Calculated properties

## Ba1 Br6 Ca2 (P3̄1m)
HSE06 results
theoretical band gap: 6.0 eV

## hexagonal Al₄SiC₄, start: r²SCAN
GW (G0W0@r2SCAN) results
theoretical band gap: 2.2 eV
experiment: band gap = 2.5 eV (hexagonal wurtzite-type Al4SiC4, phase modulated spectroscopic ellipsometry)

## barium yttrium oxide (Pnma)
HSE06 results
theoretical band gap: 4.8 eV

## Cu1 In1 Mg2 Se4 (I4̄2m)
HSE06 results
theoretical band gap: 1.9 eV

## Ga2 Ge1 Se1 (I4̄2d)
G0W0 with spin-orbit coupling results
theoretical band gap: 1.1 eV

## Cd1 Rb2 Se4 Si1 (I4̄2m)
HSE06 results
theoretical band gap: 3.4 eV

## Ba1 Na2 S4 Sn1 (I4̄2m)
HSE06 results
theoretical band gap: 3.6 eV
experiment: Ba1 Na2 S4 Sn1 (tetragonal, I-42d): band gap = 3.27 eV (single crystal)

## As1 Cu1 Ge1 S1 (R3m)
HSE06 results
theoretical band gap: 0.5 eV

## Ag1 Cd1 Ga1 Te3 (C222₁)
HSE06 results
theoretical band gap: 1.3 eV

## Zn2Ga(BC4N4)3(CN)4 (P3m1)
r2SCAN+rVV10 results
theoretical band gap: 5.6 eV

## Cu2 S2 Se2 Sn1 Zn1 (Fmm2)
HSE06 with spin-orbit coupling results
theoretical band gap: 0.8 eV

## Lu1 Mo1 O4 (P2/c)
HSE06 results
theoretical band gap: 1.6 eV

## Cd4 Mg1 S5 (I4̄)
HSE06 results
theoretical band gap: 2.6 eV

## rubidium hexachloroantimonate(V) (C2/c)
HSE06 results
theoretical band gap: 3.4 eV

## As7 F48 N8 O16 Rh1 (P1̄)
HSE06 results
theoretical band gap: 2.2 eV

## Fe1 Ga1 Mn1 (Pnma)
r2SCAN results
theoretical band gap: 0.0 eV

## Cd4 O1 S3 (Pmn2₁)
HSE06 results
theoretical band gap: 1.8 eV

## LuIn7Ga24O48 (Cm)
B3LYP results
theoretical band gap: 3.6 eV

## Sr₂Cr₂F₁₀·H₂O (Cmce)
r2SCAN+U results
theoretical band gap: 3.4 eV

## Ag1 In1 Se3 Zn1 (Cm)
DD-r2SCANH with spin-orbit coupling results
theoretical band gap: 1.1 eV

## Cd3Se2S (Cc)
r2SCANh results
theoretical band gap: 1.7 eV

## ditellurium pentoxide (P2₁)
QSGW results
theoretical band gap: 4.7 eV

## As1 Mg1 P1 Sn1 (I2₁2₁2₁)
HSEsol results
theoretical band gap: 1.7 eV

## indium monoselenide (R3m)
HSE06+D3 results
theoretical band gap: 1.1 eV
experiment: band gap = 1.32 eV (rhombohedral, indirect)